DFT results

Experiment gives SrSb2O6 (P-31m) a band gap of 5.0 eV (powder, optical). PbSb2O6-type SrSb₂O₆ [P-31m] was studied in G0W0 with the Bethe-Salpeter equation (from r2SCAN) (remark: estimated for the indirect exciton, with the direct one at 5.32 eV), where its calculated G0W0+BSE optical gap equals 5.06 eV.
Within G0W0 with the Bethe-Salpeter equation (from r2SCAN), BaBe(PO4)F [Cc] (remark: estimated for the indirect exciton, with the direct one at 8.78 eV) is found to have a calculated G0W0+BSE optical gap of 8.53 eV.
When YPdBi (F-43m) is measured, the band gap is 0.1 eV (4.6 K, scanning tunnelling spectroscopy). Within G0W0 with the Wannier-Mott model (from r2SCAN), half-Heusler YPdBi [F-43m] (remark: with the binding by the Wannier-Mott model) is found to have a calculated G0W0+BSE optical gap of 0.18 eV and a lowest G₀W₀-BSE excitation energy at Q = 0 of 0.18 eV.
SrTe3O8 [P42/m] was studied in G0W0 with the Bethe-Salpeter equation (from r2SCAN), where its calculated G0W0+BSE optical gap equals 3.93 eV, its lowest G₀W₀-BSE excitation energy at Q = 0 equals 3.98 eV and its calculated exciton binding energy Eb accounted for in the optical band gap equals 0.42 eV.
Ti₄SnO₁₀ [P-1] was studied in G0W0 with the Bethe-Salpeter equation (from r2SCAN), where its calculated G0W0+BSE optical gap equals 3.22 eV, its lowest G₀W₀-BSE excitation energy at Q = 0 equals 3.22 eV and its calculated exciton binding energy Eb accounted for in the optical band gap equals 0.31 eV.
Experimentally, MgTiO3 (R-3) has a band gap of 3.7 eV (298 K). geikielite (MgTiO3) [R-3] was studied in G0W0 with the Bethe-Salpeter equation (from r2SCAN), where its calculated G0W0+BSE optical gap equals 4.85 eV, its lowest G₀W₀-BSE excitation energy at Q = 0 equals 4.86 eV and its calculated exciton binding energy Eb accounted for in the optical band gap equals 1.07 eV.
Within G0W0 with the Bethe-Salpeter equation (from r2SCAN), Sc₂Ti₃O₉ [C2/m] (remark: estimated for the indirect exciton, with the direct one at 2.88 eV) is found to have a calculated G0W0+BSE optical gap of 2.75 eV.
Within G0W0 with the Wannier-Mott model (from r2SCAN), ZnBeSe₂ [I-42d] (remark: with the binding by the Wannier-Mott model) is found to have a calculated G0W0+BSE optical gap of 3.99 eV and a lowest G₀W₀-BSE excitation energy at Q = 0 of 3.99 eV.
Within G0W0 with the Bethe-Salpeter equation (from r2SCAN), BaSn₃O₄ [P2₁/c] is found to have a calculated G0W0+BSE optical gap of 2.22 eV, a lowest G₀W₀-BSE excitation energy at Q = 0 of 2.29 eV and a calculated exciton binding energy Eb accounted for in the optical band gap of 0.34 eV.
Mg₃TeSe₂ [Cc] was studied in G0W0 with the Wannier-Mott model (from r2SCAN) (remark: with the binding by the Wannier-Mott model), where its calculated G0W0+BSE optical gap equals 4.03 eV and its lowest G₀W₀-BSE excitation energy at Q = 0 equals 4.04 eV.
Sr₂SeS [R-3m] was studied in G0W0 with the Bethe-Salpeter equation (from r2SCAN) (remark: estimated for the indirect exciton, with the direct one at 4.37 eV, and with another exciton's binding energy), where its calculated G0W0+BSE optical gap equals 3.82 eV.
Al₂Ge₂O₇ [C2/c] was studied in G0W0 with the Bethe-Salpeter equation (from r2SCAN), where its calculated G0W0+BSE optical gap equals 6.37 eV, its lowest G₀W₀-BSE excitation energy at Q = 0 equals 6.37 eV and its calculated exciton binding energy Eb accounted for in the optical band gap equals 0.64 eV.
Within G0W0 with the Bethe-Salpeter equation (from r2SCAN), Mg₄ZnO₅ [I4/m] (remark: estimated for the indirect exciton, with the direct one at 6.55 eV) is found to have a calculated G0W0+BSE optical gap of 5.89 eV.
YAlGeO5 [Pbam] was studied in G0W0 with the Bethe-Salpeter equation (from r2SCAN), where its calculated G0W0+BSE optical gap equals 6.59 eV, its lowest G₀W₀-BSE excitation energy at Q = 0 equals 6.63 eV and its calculated exciton binding energy Eb accounted for in the optical band gap equals 0.40 eV.
Experiment gives CrSi2 (P6222) a band gap of 0.36 eV (single crystal, indirect, optical). Within G0W0 with the Wannier-Mott model (from r2SCAN), C40 CrSi2 [P6222] (remark: estimated for the indirect exciton, with the direct one at 0.73 eV, and with the binding by the Wannier-Mott model) is found to have a calculated G0W0+BSE optical gap of 0.51 eV.
Ho3ScO6 [R-3] was studied in G0W0 with the Bethe-Salpeter equation (from r2SCAN) (remark: 4f levels left out), where its calculated G0W0+BSE optical gap equals 6.16 eV, its lowest G₀W₀-BSE excitation energy at Q = 0 equals 6.16 eV and its calculated exciton binding energy Eb accounted for in the optical band gap equals 0.55 eV.